{"formula": "Ti2CuAl", "sg": "P4/mmm", "case": "+1% biaxial strain in the (001) plane", "xc": "EAM (force field)", "V/N [A^3/atom]": 16.1}
{"formula": "ordered MoS0.5SeTe0.5", "sg": "P3m1", "case": "-0.75% biaxial strain in the (0001) plane", "xc": "PBE+D3(BJ)", "me* [m_e]": 0.53}
{"formula": "HfMoN2", "sg": "P-3m1", "xc": "PBE+SOC", "average electron speed at the Fermi level [10⁵ m/s]": 3.538}
{"formula": "TiWO4", "sg": "I-4m2", "xc": "DFT-PBEsol", "C33 [GPa]": 252.7, "C44 [GPa]": 61.57, "Poisson's ratio (Voigt–Reuss–Hill average)": 0.260, "longitudinal sound speed in the polycrystalline material [km s⁻¹]": 6.763, "transverse sound velocity vt of the polycrystalline aggregate [km s⁻¹]": 3.852, "Debye temperature from elastic constants [K]": 577.1}
{"formula": "Pb2SnS2Se", "sg": "Imm2", "xc": "DFT (LDA)", "lowest optical-branch frequency at the BZ center (negative for an imaginary mode) [cm^-1]": -66.72}
{"formula": "La2YTiO6", "sg": "P4/mmm", "case": "at 8 GPa", "xc": "DFT-PBE", "V/N [A^3/atom]": 13.6}
{"formula": "ordered Cd0.2Hg0.8Te", "sg": "I-4m2", "case": "-0.75% biaxial strain in the (100) plane", "xc": "DFT-PBE", "strain energy Es [meV per atom]": 0.799, "average in-plane stress (σxx + σyy)/2 (tensile > 0) [GPa]": -0.444}
{"formula": "ordered LiMg0.5Cd0.5", "sg": "P63/mmc", "xc": "PET-MAD-S 1.6 (machine-learned potential)", "lowest optical-branch frequency at the BZ center (negative for an imaginary mode) [cm^-1]": -31.50}
{"formula": "ReSTe", "sg": "R3m", "case": "at 6 GPa", "xc": "PBE+D3(BJ)", "cell length a [Å]": 3.171, "length of lattice vector c [Å]": 18.82, "crystallographic density Dx [g/cc]": 10.52, "average nearest-neighbor distance [Å]": 2.479, "shortest S–X distance (X in the first shell) [Å]": 2.337, "longest S bond length in the first coordination shell [Å]": 2.337}
{"formula": "ordered PtNiSi0.5Ge1.5", "sg": "Pm", "xc": "RPBE", "remark": "doubtful: it includes the strain energy of another functional's geometry", "formation energy from the elements [eV per atom]": -0.39}
{"formula": "rock salt lithium chloride", "sg": "Fm-3m", "xc": "DFT-PBEsol", "mean electronic dielectric constant ε∞": 3.082, "isotropically averaged refractive index n(λ → ∞)": 1.756, "birefringence (ne − no)": 0.000, "lab value": "electronic permittivity 2.7 (NaCl type, infrared reflectivity oscillator fit), refractive index 1.662 (at 589.3 nm, immersion method)"}
{"formula": "VSiC2", "sg": "P63mc", "xc": "DFT-PBEsol", "density of states within about 0.2 eV of the Fermi energy [states/eV per atom]": 0.557}
{"formula": "Li8HfO6", "sg": "R-3", "case": "+1% uniaxial strain along [0001]", "xc": "GLLB-SC", "me* [m_e]": 0.68}
{"formula": "NbTa5IrPt", "sg": "Pmm2", "case": "-1% biaxial strain in the (100) plane", "xc": "DFT-PBE", "calculated band gap [eV]": 0.00}
{"formula": "B2 CaCd", "sg": "Pm-3m", "xc": "DFT-PBEsol", "formation energy from the elements [eV per atom]": -0.36}
{"formula": "cubic zinc telluride", "case": "+2.25% biaxial strain in the (001) plane", "xc": "DFT-PBE", "V/N [A^3/atom]": 30.0, "lab value": "unstrained ZnTe (F-43m): volume 28.08 Å³/atom (diffraction)"}